VAl3O6 (space group R-3)
functional: r2SCAN+U
calculated minimum direct band gap: 1.61 eV

Cd5HgLi12S12 (space group C2)
functional: r2SCAN+rVV10
theoretical density: 3.51 g cm⁻³
formation energy ΔE_cp relative to the most competing phases: 21 meV atom⁻¹
cohesive energy of the solid: 3.29 eV/atom

AlLiTeSe (space group Pna21)
functional: HSE06+D3
calculated minimum direct band gap: 3.64 eV
calculated band gap in the presence of spin-orbit coupling: 3.37 eV
theoretical density: 4.03 g cm⁻³
formation energy ΔE_cp relative to the most competing phases: 12 meV atom⁻¹

HfNa2Te3 (space group C2/m)
functional: G0W0 with spin-orbit coupling
calculated energy gap: 1.67 eV

NiTaSi (space group F-43m)
functional: DFT (r2SCAN)
theoretical density: 9.97 g cm⁻³
formation energy ΔE_cp relative to the most competing phases: 351 meV atom⁻¹
cohesive energy of the solid: 6.12 eV/atom
D(E_F): 0.73 per eV per atom

ScSbS3 (space group P21/m)
functional: r2SCAN+rVV10
calculated energy gap: 0.89 eV

HfPd (space group Cmcm), (110) surface
functional: DFT (r2SCAN)
specific surface energy: 1.90 J/m²

(001)-oriented Bi3ZnTi2 surface (space group P-4m2), slab: large
functional: DFT (r2SCAN)
H adsorption energy (r2SCAN): -0.21 eV
DFT-r2SCAN CH3 adsorption energy: 0.94 eV
difference in adsorption energy (H minus CH3) at the r2SCAN level: -1.15 eV

NiCu2Al3 (space group P-3m1), (01-12) surface, no spin
functional: DFT (r2SCAN)
specific surface energy: 1.27 J/m²

Zr3Ni5Pt4 (space group C2/m)
functional: DFT (r2SCAN)
formation enthalpy: -0.76 eV/atom

Ba2ZnSe3 (space group Pnma)
functional: a hybrid's calculation of manganese's light (HSE06 ΔSCF on r2SCAN+U's structure, scaled to measurement)
emission energy E_em of Mn²⁺: 2.05 eV

Cs2As3 (space group Fddd)
functional: DFT (r2SCAN)
mean atomic volume: 40.5 Å^3/atom

Au17Ag6Ni (space group P-62m)
functional: DFT (r2SCAN)
mean atomic volume: 17.2 Å^3/atom

AlWB (space group I41/amd)
functional: DFT (r2SCAN)
magnetic moment per atom: 0.00 μB/atom

Cd7BeSi8As12P4 (space group P1)
functional: B3LYP
theoretical density: 4.49 g cm⁻³
formation energy ΔE_cp relative to the most competing phases: 39 meV atom⁻¹

Bi3SrBa6RbTe3 (space group R3)
functional: r2SCAN+rVV10
shear modulus: 16 GPa
Young modulus: 39 GPa

CdNa2O2 (space group C2/c)
functional: DFT (r2SCAN)
shear modulus: 29 GPa
Young modulus: 75 GPa

Sc2PbSe4 (space group Pnma)
functional: DD-r2SCANH with spin-orbit coupling
energy by which the lowest direct gap exceeds the band gap with the DD-r2SCANH functional: 0.33 eV

BeGeAs2 (space group I-42d)
functional: r2SCAN+rVV10
magnetic moment per atom: 0.00 μB/atom

(0001)-oriented Ni2Co3W surface (space group P-62m), slab: large
functional: DFT (r2SCAN)
DFT-r2SCAN H2O adsorption energy: -0.94 eV
DFT-r2SCAN NH3 adsorption energy: -1.41 eV
E_ads(H2O) − E_ads(NH3) (r2SCAN): 0.47 eV

(100)-oriented CdSc4HfAs6O24 surface (space group Imm2)
functional: DFT (r2SCAN)
ionization energy: 7.63 eV

Nb3Mg2Tb2NaB12 (space group P-6m2)
functional: r2SCAN+rVV10
theoretical density: 5.75 g cm⁻³
formation energy ΔE_cp relative to the most competing phases: 45 meV atom⁻¹
D(E_F): 0.16 per eV per atom

HfSb2S5 (space group R-3m)
functional: r2SCAN+rVV10
calculated energy gap: 0.49 eV

Si15C17 (space group P-42m)
functional: hybrid DFT (HSE06)
calculated minimum direct band gap: 2.20 eV

Al2Os3Ru3MgSi7 (space group P-1)
functional: r2SCAN+rVV10
shear modulus: 125 GPa
Young modulus: 314 GPa

SnCdF6 (space group R-3)
functional: r2SCAN+rVV10
theoretical density: 5.06 g cm⁻³
formation energy ΔE_cp relative to the most competing phases: -58 meV atom⁻¹
cohesive energy of the solid: 3.94 eV/atom

Ba4Ge3O10 (space group P2/c)
functional: DFT (r2SCAN)
theoretical density: 5.41 g cm⁻³
cohesive energy of the solid: 5.38 eV/atom

LaZn3As3 (space group P63/mmc)
functional: DFT (r2SCAN)
mean atomic volume: 22.5 Å^3/atom
measured: LaZn3As3 (Pnma): volume 21.41 Å³/atom (296 K, diffraction)

Sr6NaO6F (space group P1)
functional: DFT (PBEsol)
theoretical density: 4.75 g cm⁻³

Sn3Mn4 (space group Pnma)
functional: DFT (r2SCAN)
bulk modulus: 60 GPa

HfTe (space group I41md)
functional: r2SCAN+rVV10
theoretical density: 10.95 g cm⁻³
formation energy ΔE_cp relative to the most competing phases: 32 meV atom⁻¹
cohesive energy of the solid: 5.38 eV/atom
D(E_F): 0.05 per eV per atom

HfSb (space group P63/mmc)
functional: r2SCAN+rVV10
mean atomic volume: 24.5 Å^3/atom